Computed values

compound & space group & system & functional & remark & result & experimental value \\
\hline
NbV4B4 & No. 87 & at the lattice parameters of V4NbC4 & DFT (r2SCAN) & - & lowest q = 0 optical phonon frequency ν_opt (minus sign if imaginary) 146.6 cm-1 & - \\
GeSi2C3 & No. 8 & biaxial ε∥ = -1%, (001) plane & vdW-DF2 & - & atomic volume 11.8 Å^3/atom & - \\
Co2N & Pnnm & +5.4% shear strain between [001] and [100] & DFT (r2SCAN) & - & D(E) averaged from about 0.2 eV below to about 0.2 eV above EF 0.798 states/eV per atom; E_strain 9.583 meV atom⁻¹; shear stress 6.304 GPa & - \\
Zn2MnBa2As2O2 & No. 139 & biaxial ε∥ = +1%, (001) plane & TM & - & net magnetization 0.54 μB/atom & - \\
Mg2GeO4 (magnesium orthogermanate) & No. 164 & - & DFT (PBEsol) & without LO-TO splitting & highest optical phonon frequency at Γ 777 cm-1 & Mg2GeO4 (Fd-3m): highest zone-centre phonon = 777 cm⁻¹ (powder, Raman) \\
body-centered cubic tantalum & - & - & DFT (PBEsol) & - & room-temperature resistivity 12.6 micro-ohm cm & resistivity = 12.4 μΩ cm (bcc, 291 K) \\
Mg2Cd3ZnTe6 & C222 & - & PET-OMAD-S (machine-learned potential) & - & atomic volume 32.8 Å^3/atom & - \\
In2CaSe4 & No. 97 & - & r2SCAN+D3(BJ)-ATM & - & formation energy -1.09 eV atom⁻¹ & - \\